Formula, Space group, System, experiment, Functional, E_form [eV per atom]
RbInSn2Te6, P-31m, -, -, r2SCAN+rVV10, -0.4
K4Nb(CN)8, I-4, -, -, r2SCAN meta-GGA, -0.2
RbFeTe2, I-4m2, -, -, r2SCAN+rVV10, -0.6
Ni3SiC, Pm-3m, -, -, r2SCAN meta-GGA, 0.1
HgB2O4, C2/c, -, -, r2SCAN meta-GGA, -1.9
Tl3Zr2Br9, P6_3/m, -, -, rev-vdW-DF2, -1.2
DyAuGe, P6_3mc, -, -, r2SCAN meta-GGA, -0.9
W2TcIr, Pmm2, -, -, r2SCAN meta-GGA, 0.0
Mn3FeSe5, P1, -, -, HSE06 hybrid DFT, -0.7
CsGaTe2, I-4m2, -, -, r2SCAN meta-GGA, -0.8
As2Se2S, Pmn21, -, -, HSE06+D3, -0.1
CmPt, Pnma, -, -, r2SCAN meta-GGA, -1.2
LaZr2Zn6, P6/mmm, -, -, GGA-PBE, -0.3
SrCuO3, Pm-3m, -, -, r2SCAN meta-GGA, -1.5
Ca3Fe2O5Br2, I4mm, -, -, r2SCAN+rVV10, -2.3
RbKMo2F6, I4/mmm, -, -, r2SCAN+U, -2.5
KCu2NbS4, Ama2, -, -, r2SCAN+rVV10, -1.0
TlLaS2, R-3m, -, -, HSEsol, -1.7
CsBi2, P-3m1, NSP calculation, -, r2SCAN meta-GGA, -0.3
PrMgPb6, Fm-3m, -, -, r2SCAN+rVV10, -0.2
strontium magnesium tungstate, P2_1/c, -, -, r2SCAN meta-GGA, -3.0
NaSbTeO6, R3, -, -, r2SCAN meta-GGA, -1.4
Er6Sc2As7, Fm-3m, -, -, r2SCAN meta-GGA, -1.6
Bi2WO6, Aea2, -, Bi2WO6 (Pca21): formation enthalpy = -1441 kJ/mol (oxide-melt solution calorimetry), GGA-PBE, -1.7